Mg$_{2}$Rh$_{3}$Sb (#166) by PBEsol → calculated band gap 0.00 eV
KMg$_{2}$BiSe (#14) by HSE06 → calculated band gap 1.28 eV
KMgHF$_{2}$ (#51) by HSE06 → calculated band gap 6.16 eV
Y2Mo4O15 (P21/c) by G0W0 with spin-orbit coupling → calculated band gap 5.75 eV; vs measured: optical gap = 3.5 eV (roughly, from a Tauc plot for an indirect gap, at an unstated temperature, by diffuse reflectance, on a powder)
AgAsSe$_{2}$ (#148) by HSE06 → calculated band gap 1.66 eV; vs measured: AgAsSe2 (rocksalt (B1), Fm-3m): band gap = 0.9 eV
La$_{3}$Lu$_{5}$Pd$_{4}$ (#6) by r²SCAN → calculated band gap 0.00 eV
chalcopyrite BeSiAs$_{2}$ (#122) by HSE06 → calculated band gap 1.65 eV
Cd$_{2}$(BF$_{4}$)As (#122) by HSE06 → calculated band gap 2.94 eV